compound & symmetry & case & functional & average volume per atom [Å³/atom] & measured \\
\hline
BaSrZr2O6 & Pmm2 & -0.5% uniaxial strain along [010] & DFT-PBEsol & 14 & - \\
ZrHf$_3$O$_8$ & Pmm2 & -1.6% (001) biaxial strain & PET-OMat-S (machine-learned potential) & 11 & - \\
ZrHfCN & P2/m & - & DFT-PBEsol & 12 & - \\
HgZnSe2 & P63mc & P3m1 order with 50% unlike pairs & DFT-r2SCAN & 26 & - \\
MoWTa & Fmm2 & - & DFT (LDA) & 16 & - \\
NiSi2 & Fm-3m & - & DFT-r2SCAN & 13 & volume = 13.17 Å³/atom (diffraction) \\
Al$_4$Cu$_2$NiPt & Pmmm & - & DFT-PBE & 13 & - \\
GaScO$_3$ & P6$_3$/mmc & -1.2% (11$\bar{2}$0) biaxial strain & DFT-PBEsol & 11 & - \\